Computed values

Crystal; Symmetry; Method; Average volume per atom [Å^3/atom]; expt.
La₃Ge₆N₁₁; P4bm; DFT-r2SCAN; 14.2; -
BaLaIn₂; P4/mmm; DFT-r2SCAN; 34.7; -
LiCaGe₂; Pnma; DFT-PBEsol; 20.4; volume = 21.35 Å³/atom (diffraction)
Pd7Te4; P-43m; DFT-r2SCAN; 21.4; -
CuGaGe₂P₄; I-42m; DFT-r2SCAN; 19.4; -
HoNbC₂; Fd-3m; DFT-r2SCAN; 13.1; -
Ba₃InSb₃; C2/m; BEEF-vdW; 42.0; -
Na2InO2F; P63/mmc; DFT-r2SCAN; 12.4; -
Ba₂B₃S₆Cl; R32; DFT-HSE06; 28.9; -
Cs₂LaAcO₄; P-3m1; DFT-r2SCAN; 22.0; -
KPd2Sb2; I4/mmm; DFT-r2SCAN; 24.1; -
NiPdSb; P4/nmm; DFT-PBE; 16.7; -
LuCuTeSe; P2₁/m; DFT-r2SCAN; 25.6; -
Ta2Se3S3; Pm; vdW-DF3-opt2; 19.6; -
ScNi2Si2; I4/mmm; DFT-PBE; 14.0; -
LiGa₂SbO₆; Pmn2₁; DFT-r2SCAN; 10.3; -
Li₂MoO₄; P-42m; DFT-r2SCAN; 13.0; Li2MoO4 (R-3): volume = 13.49 Å³/atom (150 K, diffraction)
HgIn2Se4; P21/m; HSE06+D3; 27.1; HgIn2Se4 (I-4): volume = 28.00 Å³/atom (diffraction)
CdSb₂O₆; P-31m; DFT-r2SCAN; 12.8; -
Pb₄SeBr₆; Cm; r2SCAN+rVV10; 30.7; -
SrLa2Sn2As4; P-3m1; r2SCAN+rVV10; 28.6; -
Li7Lu2Ir3; P4/mmm; DFT-PBEsol; 17.5; -
Ge2As2Se5; P-3m1; optB86b-vdW; 22.8; -
Pt₅ZnP; P4/mmm; DFT-r2SCAN; 15.0; -